Calculated properties

* BaW2O6 (C2/m): HISS+SOC bulk modulus 112 GPa
* Ta2SbAsO10 (P-4): GGA-PBEsol bulk modulus 69 GPa
* tetragonal Ba2ZnTe2F2 (P-4m2): GGA-PBEsol bulk modulus 45 GPa
* rhombohedral YLuPdZnO6 (R3): GGA-PBEsol bulk modulus 119 GPa
* triclinic MnCr2S4 (P-1): GGA-PBEsol bulk modulus 56 GPa
* PdNi2Al (P4/mmm): PET-OMat-S (machine-learned potential) bulk modulus 179 GPa
* Al4GaNAs4 (I-4): GGA-PBEsol bulk modulus 88 GPa
* WAl2Cu (P4/mmm): GGA-PBEsol bulk modulus 164 GPa
* cubic ZrZnCoAl (F-43m): PET-OMat-S (machine-learned potential) bulk modulus 134 GPa
* Ti3Ir2PtAl3 (P-62m): SevenNet-l3i5 (machine-learned potential) bulk modulus 167 GPa
* rhombohedral Y2O3 (R-3c): r²SCAN bulk modulus 148 GPa; vs measured: Y2O3 (Ia-3): bulk modulus 148.9 GPa (polycrystal, 99.7% dense, ultrasonic)
* hexagonal Hf2InN (P63/mmc): PET-OMat-S (machine-learned potential) bulk modulus 140 GPa
* tetragonal CdAs2 (I4122), under an applied pressure of 3 GPa: PET-OMAD-S (machine-learned potential) bulk modulus 57 GPa
* cubic NiRh3Si8 (Pm-3m): r²SCAN bulk modulus 171 GPa
* trigonal K4Se3S (P3m1): PBE0 bulk modulus 15 GPa
* tetragonal ZrSc3In2Al2 (I4mm): PET-MAD-S 1.6 (machine-learned potential) bulk modulus 72 GPa